Computed values

tetragonal NNbOPd (P4/nmm), on the lattice of NbNiNO by LDA (VWN) → density of states within about 0.2 eV of the Fermi level 0.384 states/eV per atom
Ag4NiIn3 (P2/m) by r²SCAN → shortest distance from Ag to its first shell of neighbours 2.858 Å, longest distance from Ag to its first shell of neighbours 3.865 Å
tetragonal As2CaCo (P4/nmm), at 6 GPa by PBEsol → calculated band gap 0.00 eV
hexagonal Fe6PdPt (P-6m2) by MACE-MPA-0 (machine-learned potential) → volume 13.1 Å³ per atom
orthorhombic AlCoRuTi (Pmmm) by r²SCAN → bulk modulus 214 GPa
tetragonal Al4CoNiRu2 (P4/mmm), P4/mmm order with 33% unlike pairs by SevenNet-0 (machine-learned potential) → volume 12.7 Å³ per atom
beta-cristobalite O2Si (I-42d) by HSE06 → volume 15.4 Å³ per atom [lab value: O2Si (P3121): volume = 12.58 Å³/atom (diffraction)]
trigonal CdHgS3Zn (P3m1) by LDA → elastic constant C13 63.87 GPa, elastic constant C33 127.5 GPa, elastic constant C44 11.84 GPa, Poisson's ratio (Hill average) 0.407, longitudinal speed of sound in a polycrystal 4.120 km/s, transverse speed of sound in a polycrystal 1.628 km/s
orthorhombic Cd2Mg2S2SeTe (Amm2) by LDA → volume 26.2 Å³ per atom
β-CCuNS (P63mc) by LAK → onset of strong absorption (10 per μm) 3.342 eV, reflectance at 589 nm 16.22 %, refractive index at 589 nm 2.349, extinction coefficient at 589 nm 0.000, refractive index at 193 nm 1.671, extinction coefficient at 193 nm 0.613
α-GeTe by PBEsol → hole mass (harmonic mean over directions) 0.127 m_e [lab value: hole mass = 0.3 m_e (2e+20 carriers per cm³, density-of-states)]
orthorhombic F3NS (Pnma), at 2 GPa by HSE06+D3 (remark: doubtful: two programs disagree under rev-vdW-DF2) → volume 13.4 Å³ per atom
SnGeP4Te8 (C2/m) by rev-vdW-DF2 → volume 26.7 Å³ per atom
In3Ga4P3Sb4 (R3m), at 2 GPa by r²SCAN → change in volume -3.299 %
Fe2Co5Ni5 (C2/m), +1% biaxial strain in the (010) plane by EAM (force field) → volume 11.2 Å³ per atom
orthorhombic BaGa2PbZn (Imm2) by HSE06 (remark: without LO-TO splitting) → highest zone-center phonon frequency 199 cm⁻¹
tetragonal As4BeMgSi2 (I-4), -3% biaxial strain in the (001) plane by HSE06 → lattice constant a 5.398 Å, lattice constant c 11.17 Å, density 3.971 g/cm³, mean distance to the nearest neighbour 2.314 Å, shortest distance from Mg to its first shell of neighbours 2.510 Å, longest distance from Mg to its first shell of neighbours 2.510 Å
RhGe4 (P3121) by LDA (remark: doubtful: it includes the strain energy of another functional's geometry) → formation energy -0.24 eV per atom
rhombohedral In2Sn5 (R-3m) by RPA@r²SCAN → formation energy 0.11 eV per atom
hexagonal Hf5Mg (P-62m) by MACE-MPA-0 (machine-learned potential) (remark: without LO-TO splitting) → highest zone-center phonon frequency 249 cm⁻¹
tetragonal BiSiTe2Ti2 (P-4m2) by BEEF-vdW → lowest optical phonon at the zone centre (negative if imaginary) 63.93 cm⁻¹
trigonal Fe2Se6Sr (P-31m) by r²SCAN → density of states within about 0.2 eV of the Fermi level 0.421 states/eV per atom, spin polarisation near the Fermi level -11.34 %, largest spin moment on one atom 3.038 μB
MgZn5S6 (C222) by evGW0@PBEsol → calculated band gap 3.69 eV
rhombohedral BeCu4S5 (R3m) by PET-OMat-S (machine-learned potential) → bulk modulus 84 GPa